Computed values

When BaSnGe in #164 is calculated with r2SCAN, the volume is 31.9 Å³/atom.
We ran r2SCAN+rVV10 on YRu3P4 in #2 and found that its formation enthalpy is -0.91 eV/atom.
We ran r2SCAN+rVV10 on Al2SiTe in I-42d and found that its formation enthalpy is -0.18 eV/atom.
When MgCo2Ge2 in #139 is calculated with r2SCAN, the modulus of rigidity is 42 GPa and the Young's modulus is 112 GPa.
We ran r2SCAN+rVV10 on MnRuSb2 in #164 and found that its total magnetic moment per atom is 0.00 μB/atom.
When Fe11O16 in #9 is calculated with a test of r2SCAN+U's magnetic order (no splitting calculated) (remark: not an altermagnet), the mean altermagnetic spin-splitting energy calculated with the HSE06 hybrid functional is 0.000 eV.
When Y3MoN5 in #11 is calculated with r2SCAN, the density ρ is 5.34 g/cm³, the energy above the convex hull of competing phases is 10 meV/atom and the cohesive energy is 6.14 eV/atom.
We ran r2SCAN+U on Cr3S4 in #141 and found that its bulk modulus B_0 is 79 GPa.
We ran r2SCAN on KLaSi in P-1 and found that its volume is 41.4 Å³/atom.
When zinc-blende MnSe in #216 is calculated with r2SCAN, the volume is 24.9 Å³/atom. As measured, it has a volume of 24.64 Å³/atom (diffraction).
When SrCrSnAs2 in #166 is calculated with r2SCAN (remark: the magnetic order is undecided), the highest magnetic moment on any atom is 3.55 Bohr magnetons, the magnetization is 0.36 T, the absolute DOS spin polarization at E_F is 96 % and the energy of the lowest non-ferromagnetic order relative to the ferromagnetic state is 0.0 meV per magnetic atom.
When Co2Zn in #164 is calculated with r2SCAN+rVV10, the electronic density of states at the Fermi level N(E_F) is 0.57 per eV per atom.
When RuNb2O5 in P21/m is calculated with r2SCAN, the formation enthalpy is -2.42 eV/atom.
We ran r2SCAN+DMFT at 600 K with a fixed double counting, paramagnetic on CoPd5Si2 in #81 and found that its computed paramagnetic-phase band gap from dynamical mean-field theory is 0.0 eV, its largest DMFT instantaneous on-site magnetic moment (z component) is 1.68 Bohr magnetons and its largest long-time local moment (z component, paramagnetic DMFT) is 1.08 Bohr magnetons.
When Sc2Ir5BeB2 in P4/mbm is calculated with r2SCAN, the volume is 12.7 Å³/atom.
We ran HSE06 on MoS4 in #1 and found that its computed electronic band gap is 2.07 eV. When MoS4 (amorphous) is measured, the optical gap is 1.55 eV (film, S/Mo ratio approximately 4, pulsed laser deposited, Tauc plot).
We ran r2SCAN+DMFT at 600 K, paramagnetic on BaCrNb4O8 in P4/m (double counting: following, bands: r2scan, kelvin: 600) and found that its computed paramagnetic-phase band gap from dynamical mean-field theory is 0.0 eV, its DMFT persistent local moment is 1.20 Bohr magnetons and its instantaneous on-site magnetic moment m_inst (DMFT) is 1.95 Bohr magnetons.
When SnGe5Si in #166 is calculated with r2SCAN, the total magnetic moment per atom is 0.00 μB/atom.
We ran r2SCAN on Co12Ni in #148 and found that its modulus of rigidity is 99 GPa and its Young's modulus is 257 GPa.
When ZrMnAu2 in #11 is calculated with r2SCAN, the total magnetic moment per atom is 0.00 μB/atom.
We ran r2SCAN on Mn2Co4Ga in #38 and found that its formation enthalpy is -0.18 eV/atom.
We ran r2SCAN on NaNiF3 in #63 and found that its bulk modulus B_0 is 77 GPa.
We ran r2SCAN on MoAl4C3 in P-1 and found that its density ρ is 3.55 g/cm³, its energy above the convex hull of competing phases is 150 meV/atom, its cohesive energy is 5.44 eV/atom and its electronic density of states at the Fermi level N(E_F) is 0.22 per eV per atom.
We ran r2SCAN+U on Cs2Cu3TiF12 in #166 and found that its formation enthalpy is -2.71 eV/atom.